* Cu2O [Pn-3m], (111) surface, 4.9 Å film: PBEsol+U computed lowest direct bandgap 1.125 eV [experiment: bulk Cu2O (Pn-3m): band gap = 2.17 eV (0 K)]
* orthorhombic CaMgF4 [Cmmm], (010) face, 10.7 Å film: HSE06@PBE computed lowest direct bandgap 7.852 eV
* trigonal InGaAlN3 [P3m1], (11-20) face, 4.9 Å film: DFT (PBE) computed lowest direct bandgap 0.700 eV
* orthorhombic Cs2PtH3F3 [Fmm2]: hybrid DFT (HSE06) computed lowest direct bandgap 4.239 eV
* orthorhombic CdSn5O6 [Pmm2], atomically thin sheet, 1 layer: PBE+D3(BJ) computed lowest direct bandgap 1.554 eV
* trigonal BeZn2S2Se [P3m1]: HSE06@PBE computed lowest direct bandgap 3.158 eV
* YN, (001)-oriented film, about 7 Å thick: HSE03 computed lowest direct bandgap 1.067 eV
* BiInS3 [P21/m], (010) surface, 5.8 Å film: HSE06@PBE computed lowest direct bandgap 1.960 eV [experiment: BiInS3 (Pnma): band gap = 1.3 eV (film, 500 nm, optical absorption)]
* monoclinic ordered Hf0.5Zr0.5O2 [Pc], (010) face, 15.1 Å film: HSE06@PBE computed lowest direct bandgap 5.346 eV
* rock-salt CsCl [Fm-3m], (001) surface, 10.3 Å film: r2SCAN+D3(BJ) computed lowest direct bandgap 5.406 eV [experiment: bulk CsCl (Pm-3m): band gap = 8.1 eV]
* RbSrCO3F, (11-20)-oriented film, about 8 Å thick, with Se for the outermost O: LAK computed lowest direct bandgap 3.049 eV
* α-Li2O, (311) face, 12.6 Å film: vdW-DF-cx computed lowest direct bandgap 2.911 eV
* tetragonal SiS2 [I-42d], (110) surface, 17.1 Å film: PBE0@PBE computed lowest direct bandgap 4.269 eV
* orthorhombic Ga2AlAs3 [Imm2]: DFT (r2SCAN) computed lowest direct bandgap 1.432 eV
* chalcopyrite ZnSnP2, (110) face, 7.9 Å film: HSE06@PBE computed lowest direct bandgap 1.770 eV [experiment: bulk ZnSnP2 (I-42d): band gap = 1.62 eV]
* γ-AlH3, (010) face, 11.0 Å film: HSE06+D3(BJ) computed lowest direct bandgap 4.060 eV [experiment: bulk AlH3 (R-3c): optical gap = 3.72 eV (powder, UV-vis diffuse reflectance absorption edge)]
* cubic CsI, (110) face, 16.5 Å film: DFT (PBE) computed lowest direct bandgap 3.342 eV [experiment: bulk CsI (Pm-3m): band gap = 6.2 eV]
* orthorhombic ordered Ge0.5Si0.5O2 [C2221], (110) face, 15.2 Å film: PBE0@PBE computed lowest direct bandgap 6.650 eV
* monoclinic InS [C2/m], atomically thin sheet, 1 layer: HSE06@PBE computed lowest direct bandgap 2.968 eV [experiment: bulk InS (Pnnm): smallest direct gap = 2.45 eV (single crystal, 290 K, electroreflectance)]
* ZnSiN2 [R3m]: PBE0@PBE computed lowest direct bandgap 2.748 eV
* tetragonal ZrO2 [P42/nmc], (100) face, 3.6 Å film: r2SCAN+rVV10 computed lowest direct bandgap 4.133 eV [experiment: ZrO2 (tetragonal, P42/nmc): smallest direct gap = 5.87 eV (film, nanostructure, 5 nm layers in Al2O3 nanolaminate, Al2O3 absorption subtracted, optical transmission and reflection)]
* In2SeS [P-3m1], sheet, 2 layers: DFT (PBE) computed lowest direct bandgap 1.242 eV
* trigonal ordered ZnSe0.5Te0.5 [P3m1]: DFT (PBE) computed lowest direct bandgap 0.442 eV [experiment: ZnSe0.5Te0.5 (alloy, F-43m): band gap = 2.12 eV]
* low quartz (SiO2), (0001) face, 5.5 Å film: HSE06@PBE computed lowest direct bandgap 5.391 eV [experiment: bulk SiO2 (P42/mnm): optical gap = 8.75 eV (single crystal, 290 K, optical absorption threshold)]